Calculated properties

Ga4Na (I4/mmm) by GGA-PBEsol => length of lattice vector a 4.215 angstrom; vs measured: a = 4.226, c = 11.263 Å